Simulation summary

Within r2SCAN+U, CrO5S (C2/c, no. 15) (remark: the magnetic order is undecided) is found to have a total magnetic moment per atom of 0.0 μ_B/atom.
Within r2SCAN+rVV10, WMg2Se5 (P1, no. 1) is found to have a computed minimum direct energy gap of 1.09 eV.
Co(CO3)F (Pnma) was studied in r2SCAN+U+rVV10, where its volume per atom equals 10 Å³/atom.
V3PdSb3 (P-1) was studied in r2SCAN+rVV10, where its D_calc equals 7.74 g/cm^3, its E_compound − E_competing phases equals 52 meV per atom, its atomization energy per atom equals 4.22 eV/atom and its D(EF) equals 0.49 per eV per atom.
Within r2SCAN, a (301) slab of Th2Se3 (Pnma, no. 62) is found to have a work function of 3.5 eV.
Within diffusion Monte Carlo on cohesion (with LDA's fixed nodes), Si2B11P (Cm) is found to have an atomisation energy per atom calculated with diffusion QMC of 5.83 eV/atom.
A (02-21) slab of Ni9TiHf2 (R-3m, no. 166) (non-spin-polarized) was studied in r2SCAN, where its γ_surf equals 2.5 J m-2.
Nb2VS4 (Pbcm) was studied in HSE06, where its computed minimum direct energy gap equals 0.65 eV.
NbInBiTe5 (P3, no. 143) was studied in r2SCAN+rVV10, where its volume per atom equals 33 Å³/atom.
YPdAs (Pnma) was studied in r2SCAN, where its D_calc equals 7.78 g/cm^3, its E_compound − E_competing phases equals -1 meV per atom, its atomization energy per atom equals 5.00 eV/atom and its D(EF) equals 0.02 per eV per atom.
rhombohedral Ni3Se2 was studied in r2SCAN, where its volume per atom equals 15 Å³/atom. Experiment gives it a volume of 15.21 Å³/atom (diffraction).
Within r2SCAN+rVV10, BiBa2Br (R-3m, no. 166) is found to have a formation energy per atom of -1.7 eV/atom.
Cu2FeRh3O7 (R3m) was studied in r2SCAN+U, where its bulk modulus B0 equals 196 GPa.
Within r2SCAN, a (111) slab of Sc2BC2F (Pnma, no. 62) (remark: perhaps lowered by a distortion) is found to have a γ_surf of 1.3 J m-2.
Sc3CuO6 (Cmmm, no. 65) was studied in r2SCAN, where its total magnetic moment per atom equals 0.0 μ_B/atom.
Within r2SCAN, Th2Zn17-type Fe17Y2N3 is found to have a total magnetic moment per atom of 2.0 μ_B/atom.
Within r2SCAN, a (001) slab of Bi2Cd2NaK3O (Immm, no. 71) is found to have a γ_surf of 0.3 J m-2.
MnHgCu3SbO6 (P1, no. 1) (start: r²SCAN+U) was studied in spin-polarised G₀W₀@r2SCAN+U, where its G0W0 quasiparticle energy of the lowest unoccupied d level measured from EC (r2SCAN+U start) equals 0.00 eV.
NbO(PO4) (P4/n) (wavelength: 589) was studied in HSE06 with independent particles, where its absorption coefficient α at λ = 589 nm from the HSE06 band structure equals 0 per μm, its ion-clamped IPA dielectric constant computed on HSE06 bands equals 3.57 and its HSE06 Abbe number equals 33.1.
RePdP2 (P2/m) was studied in r2SCAN+rVV10, where its D_calc equals 10.02 g/cm^3, its E_compound − E_competing phases equals 98 meV per atom, its atomization energy per atom equals 5.25 eV/atom and its D(EF) equals 0.36 per eV per atom.
MoV2Sr3Ge3 (P21/c, no. 14) was studied in r2SCAN (remark: the magnetic order is undecided), where its maximum local magnetic moment equals 1.25 Bohr magnetons, its magnetisation μ0M equals 0.07 T, its absolute spin polarisation at the Fermi level equals 34 % and its magnetic energy difference ΔE = E_other − EFM (lowest-energy other order) equals 0.0 meV per magnetic atom.
A (20-23) slab of RhYSb (P63mc, no. 186) was studied in r2SCAN, where its γ_surf equals 1.2 J m-2.
alpha-FeBiO3 was studied in r2SCAN+U, where its rigidity modulus equals 45 GPa and its Young's modulus of elasticity equals 118 GPa.
Within r2SCAN, NiP2Se7 (C2) is found to have a formation energy per atom of -0.1 eV/atom.
CdLi2Ge (F-43m, no. 216) was studied in HSEsol, where its total magnetic moment per atom equals 0.0 μ_B/atom.
Ni2NbO5 (P-1) was studied in r2SCAN+U, where its computed minimum direct energy gap equals 0.85 eV.
Within r2SCAN+U, MgCd(SeO3)2 (R3) (no spin) is found to have a D_calc of 5.07 g/cm^3.
Within r2SCAN, AlIn5O4 (P-3m1, no. 164) is found to have a volume per atom of 16 Å³/atom.
Within r2SCAN, Mo2TiN4 (Pbcn, no. 60) is found to have a total magnetic moment per atom of 0.0 μ_B/atom.
Within r2SCAN+rVV10, W2As3 (C2/m, no. 12) (non-spin-polarized) is found to have a D_calc of 10.63 g/cm^3, an atomization energy per atom of 5.13 eV/atom and a D(EF) of 0.183 per eV per atom.
Within r2SCAN, SrO2 (I4/mmm, no. 139) is found to have a total magnetic moment per atom of 0.0 μ_B/atom.
HfInSbS5 (Pnma, no. 62) was studied in r2SCAN, where its formation energy per atom equals -1.0 eV/atom.